{"compound": "BP", "system": "sheet", "method": "DFT (r2SCAN)", "ionization energy [eV]": 5.3}
{"compound": "GaAlN2", "space_group": "P3m1", "system": "neutral Ga vacancy, 36-atom cell", "method": "DFT (PBEsol)", "remark": "doubtful: the moment doesn't fit the electron count, so bands are partly filled on this k-mesh", "net spin moment of the cell [μB]": 2.121, "largest spin moment on one atom [μB]": 0.396}
{"compound": "HgGeSe2", "space_group": "Pmn21", "method": "DFT (PBEsol)", "calculated smallest direct gap [eV]": 0.470}
{"compound": "diamond cubic Sn", "system": "neutral point defect Cu_i, 32-atom cell", "method": "DFT (r2SCAN)", "largest shift of a host atom [Å]": 0.039}
{"compound": "VMn(110) slab", "space_group": "Pm-3m", "system": "15.9 Å film", "method": "DFT (LDA)", "remark": "doubtful", "mean distance to the nearest neighbour [Å]": 2.400, "distance between the film's outermost nuclei [Å]": 13.89, "shortest distance between two atoms [Å]": 2.313}
{"compound": "KYS2(11-20) slab", "space_group": "R-3m", "system": "6.1 Å film", "method": "r2SCAN+D3(BJ)", "ionization energy [eV]": 4.4}
{"compound": "Mg2CdHg2S5", "space_group": "I-4m2", "method": "DFT (LDA)", "elastic constant C13 [GPa]": 58.01, "elastic constant C33 [GPa]": 71.67, "elastic constant C44 [GPa]": 26.07, "Poisson's ratio (Hill average)": 0.377, "longitudinal speed of sound in a polycrystal [km/s]": 4.137, "transverse speed of sound in a polycrystal [km/s]": 1.838}
{"compound": "InCu3O2", "space_group": "P2", "method": "MACE-MPA-0 (machine-learned potential)", "lowest optical phonon at the zone centre (negative if imaginary) [cm⁻¹]": 27.50}
{"compound": "Cd2SSe", "space_group": "R-3m", "system": "(11-20) surface, 6.0 Å film", "method": "DFT (PBE)", "surface energy [J/m2]": 0.6}
{"compound": "TiTaRe2", "space_group": "Fm-3m", "system": "neutral point defect V_Ti, 32-atom cell", "method": "DFT (r2SCAN)", "mean outward shift of the defect site's first shell of neighbours [Å]": -0.005, "largest shift of a host atom [Å]": 0.029}
{"compound": "B1 ZnO(001) slab", "system": "10.8 Å film", "method": "WC", "remark": "doubtful: it includes the strain energy of another functional's geometry", "surface energy [J/m2]": 0.8}
{"compound": "HfZr2CN2", "space_group": "P3m1", "system": "point defect Ti_Hf, 1 in 4", "method": "DFT (PBE)", "density of states within about 0.4 eV of the Fermi level [states/eV per atom]": 0.311}
{"compound": "LaCuSbO", "space_group": "P4/nmm", "method": "PBE+D3(BJ)", "calculated band gap [eV]": 0.0}
{"compound": "beta-Ga2O3(100) slab", "space_group": "C2/m", "system": "17.9 Å film", "method": "DFT (PBEsol)", "electron affinity [eV]": 4.9, "observed": "electron affinity = 4 eV (single crystal, (100) face, photoemission spectroscopy)"}
{"compound": "W3Ge2Si4", "space_group": "Fmm2", "method": "DFT (PBE)", "density of states within about 0.2 eV of the Fermi level [states/eV per atom]": 0.139}
{"compound": "Cd3S2Te", "space_group": "I-4m2", "method": "DFT (PBE)", "lattice constant a [Å]": 4.365, "lattice constant c [Å]": 18.36, "density [g/cm³]": 5.022, "mean distance to the nearest neighbour [Å]": 2.631, "mean distance from Te to its 4 nearest neighbours [Å]": 2.818}
{"compound": "La3YO6", "space_group": "P3m1", "system": "neutral O vacancy (site 3 of 6), 30-atom cell, from the pure elements", "method": "MACE-MPA-0 (machine-learned potential)", "formation energy [eV]": 5.7}
{"compound": "TaNb2N3", "space_group": "Pmn21", "method": "DFT (PBE)", "density of states within about 0.4 eV of the Fermi level [states/eV per atom]": 0.104}
{"compound": "C40 TaSi2", "space_group": "P6422", "method": "DFT (PBEsol)", "volume [Å³/atom]": 14, "observed": "volume = 14.47 Å³/atom (diffraction)"}
{"compound": "ordered Sn0.25Ge0.75(11-20) slab", "space_group": "R3m", "system": "4.2 Å film, hydrogen-capped", "method": "DFT (PBEsol)", "ionization energy [eV]": 4.9}
{"compound": "beta-LiAl(110) slab", "system": "15.7 Å film", "method": "DFT (PBE)", "mean distance to the nearest neighbour [Å]": 2.730, "distance between the film's outermost nuclei [Å]": 13.88, "shortest distance between two atoms [Å]": 2.665}
{"compound": "Ga3Nb3N8", "space_group": "Pm", "system": "point defect Sn_Ga (site 2 of 3), 1 in 6", "method": "PW91", "remark": "doubtful", "net spin moment of the cell [μB]": 0.376, "largest spin moment on one atom [μB]": 0.114}
{"compound": "SiGe3N4O2", "space_group": "P1", "method": "DFT (PBEsol)", "lattice constant a [Å]": 5.057, "lattice constant b [Å]": 5.431, "lattice constant c [Å]": 5.437}
{"compound": "Rh3Ni2", "space_group": "C2/m", "method": "DFT (PBE)", "calculated band gap [eV]": 0.0}